Computed values

Calculations on Ga2Te3 [Cc] with r2SCAN+rVV10 yield a density of 5.56 g/cm³, an energy above competing phases of -4 meV/atom and a cohesive energy of 3.10 eV/atom. As measured, Ga2Te3 (F-43m) has a cohesive energy of 3.04 eV per atom (heats of formation). As measured, Ga2Te3 (sphalerite, F-43m) has a density of 5.75 g/cm³. Calculations on Cu$_3$TaTe$_2$Se$_2$ [Cmm2, no. 35] with DFT-r2SCAN yield an electron effective mass of 1.03 m_e. With DFT-HSE06, we obtain for orthorhombic InS [Pnnm, no. 58] a theoretical least direct gap of 2.42 eV. When it is measured, the smallest direct gap is 2.58 eV (orthorhombic, single crystal, 10 K, optical absorption). With r2SCAN+rVV10, we obtain for RbAgCrO$_4$ [Cmcm, no. 63] a magnetic moment of 0.00 μB/atom. With DFT-PBE, we obtain for La$_2$MgAl$_3$ [R$\bar{3}$m, no. 166] a volume of 23.6 Å³/atom. Calculations on Bi$_2$Cl [C2/m, no. 12] with r2SCAN+D4 yield a formation energy of -0.49 eV/atom. With r2SCAN+rVV10, we obtain for RbTlI$_2$ [P4/mmm, no. 123] a theoretical band gap of 2.78 eV. With DFT-r2SCAN, we obtain for YbGaAl [P6$_3$mc, no. 186] a theoretical band gap of 0.00 eV. Calculations on Y3BN3F3 [P63/m] with DFT-r2SCAN yield a formation energy of -2.86 eV/atom. With DFT-r2SCAN, we obtain for SrPdZn2 [Cmcm] a density of 6.24 g/cm³, an energy above competing phases of 14 meV/atom, a cohesive energy of 2.69 eV/atom and a states at Fermi level of 0.54 per eV per atom. Calculations on TiRhH [P4/mmm, no. 123] with DFT-r2SCAN yield a formation energy of -0.58 eV/atom. With HSE06, of the electrons alone, at long wavelengths, we obtain for NaBeH3 [P212121] a birefringence of 0.086 and a refractive index of 1.662.